Computed values

Task: estimate the vdW-DF-cx result for defect chalcopyrite CdGa2S4.
Answer: unit-cell edge length a 5.523 angstrom and lattice parameter c 10.179 angstrom
In the lab, it shows a = 5.577, c = 10.08 Å (defect chalcopyrite, 298 K).

Task: estimate the revPBE+D3 result for C15 GdAl2.
Answer: unit-cell edge length a 7.759 angstrom
In the lab, it shows a = 7.9 Å (powder).

Task: estimate the r2SCAN result for CsInTe2 in C2/c.
Answer: unit-cell edge length a 12.561 angstrom, b lattice parameter 12.561 angstrom, lattice parameter c 18.311 angstrom and angle between the a and c axes 99.82 deg

Q: What does PBE+U give for Ba2NiWO6 in Fm-3m?
A: The unit-cell edge length a is 8.169 angstrom.
Measurements on Ba2NiWO6 (Fm-3m) find a = 8.067 Å (powder XRD).

Q: What does BLYP give for karrooite (MgTi2O5) in Cmcm?
A: The unit-cell edge length a is 3.766 angstrom, the b lattice parameter is 9.889 angstrom and the lattice parameter c is 10.226 angstrom.
When it is measured, a = 3.739, b = 9.719, c = 10.016 Å (powder XRD, on the paper's own axes).

Q: What does rev-vdW-DF2 give for HfRh3 in Pm-3m?
A: The unit-cell edge length a is 3.919 angstrom.
As measured, it has a = 3.916 Å (Cu3Au type).

Q: What does HSE06 give for matlockite-type BaClF in P4/nmm?
A: The unit-cell edge length a is 4.411 angstrom and the lattice parameter c is 7.272 angstrom.
Experimentally, it has a = 4.39, c = 7.23 Å (E0_1 type).

Task: estimate the BEEF-vdW result for Ti2GeC MAX phase.
Answer: unit-cell edge length a 3.091 angstrom and lattice parameter c 12.999 angstrom
Experimentally, Ti2GeC (P63/mmc) has a = 3.078, c = 12.934 Å (298 K).

Task: estimate the vdW-DF3-opt2 result for cubic SrCl2.
Answer: unit-cell edge length a 6.934 angstrom
In experiments on SrCl2 (Fm-3m), a = 6.994 Å (cubic).

Task: estimate the LAK result for rock-salt EuTe.
Answer: unit-cell edge length a 6.674 angstrom
As measured, it has a = 6.6 Å (NaCl type, 298 K).

Task: estimate the r2SCANh result for C14 HfAl2.
Answer: unit-cell edge length a 5.234 angstrom and lattice parameter c 8.634 angstrom
Experimentally, it has a = 5.23, c = 8.651 Å (Zn2Mg type).

Task: estimate the HSE06 result for α-KNO3.
Answer: unit-cell edge length a 6.568 angstrom, b lattice parameter 5.443 angstrom and lattice parameter c 9.218 angstrom
In experiments on KNO3 (Pnma), a = 6.431, b = 5.414, c = 9.166 Å (298 K, diffraction, on the paper's own axes).

Task: estimate the r2SCANh result for CrF2 in P21/c.
Answer: unit-cell edge length a 3.566 angstrom, b lattice parameter 4.668 angstrom, lattice parameter c 5.512 angstrom and angle between the a and c axes 122.07 deg
In experiments on it, a = 3.513, b = 4.713, c = 5.565 Å (293 K, powder XRD, on the paper's own axes).

Task: estimate the PBEsol result for hexagonal CrH.
Answer: unit-cell edge length a 2.645 angstrom and lattice parameter c 4.298 angstrom
Experimentally, it has a = 2.719, c = 4.433 Å (powder, 8 K, neutron diffraction).

Q: What does revTPSS give for pyrite-type SiP2 in Pa-3?
A: The unit-cell edge length a is 5.688 angstrom.
Experimentally, SiP2 (Pa-3) has a = 5.705 Å (pyrite).

Task: estimate the PBE0 result for hexagonal perovskite Ba5Ta4O15.
Answer: unit-cell edge length a 5.791 angstrom and lattice parameter c 11.859 angstrom
In the lab, Ba5Ta4O15 (P-3m1) shows a = 5.776, c = 11.82 Å (5H).

Q: What does RPBE give for α-LiBO2?
A: The unit-cell edge length a is 5.713 angstrom, the b lattice parameter is 4.429 angstrom, the lattice parameter c is 6.972 angstrom and the angle between the a and c axes is 108.60 deg.
In experiments on it, a = 5.853, b = 4.346 Å (monoclinic, infinite BO2 chains, single crystal, P2_1/c setting, single-crystal XRD, on the paper's own axes).

Q: What does vdW-DF3-opt2 give for Cu2NiSn in Fm-3m?
A: The unit-cell edge length a is 6.031 angstrom.
Experimentally, Cu2NiSn (Fm-3m) has a = 5.92 Å (Cu2AlMn type (L21)).

Task: estimate the PBE0 result for Ba3Cr2O8 in R-3m.
Answer: unit-cell edge length a 5.759 angstrom and lattice parameter c 21.302 angstrom
In the lab, it shows a = 5.73, c = 21.368 Å (hexagonal (rhombohedral) high-temperature phase, 200 K, hexagonal setting, neutron powder diffraction).

Task: estimate the optB88-vdW result for β-NaBH4 in P42/nmc.
Answer: unit-cell edge length a 4.295 angstrom and lattice parameter c 5.807 angstrom
Experiment gives it a = 4.332 Å (low-temperature tetragonal, below 190 K, X-ray diffraction).

Q: What does LDA give for LBO (LiB3O5) in Pna21?
A: The unit-cell edge length a is 8.192 angstrom, the b lattice parameter is 7.246 angstrom and the lattice parameter c is 5.198 angstrom.
When it is measured, a = 8.511, b = 7.411, c = 5.173 Å (298 K, diffraction, on the paper's own axes).

Q: What does r2SCAN give for cementite (Fe3C) in Pnma?
A: The unit-cell edge length a is 5.176 angstrom, the b lattice parameter is 6.511 angstrom and the lattice parameter c is 4.588 angstrom.
Measurements on it find a = 5.085, b = 6.737, c = 4.514 Å (40 K, diffraction, on the paper's own axes).

Task: estimate the LAK result for SrMg3SiN4 in I41/a.
Answer: unit-cell edge length a 11.552 angstrom and lattice parameter c 13.538 angstrom
Experimentally, it has a = 11.495, c = 13.512 Å (293 K, diffraction).

Q: What does PBE0 give for cubic Y2O3?
A: The unit-cell edge length a is 10.589 angstrom.
Experimentally, it has a = 10.603 Å (cubic).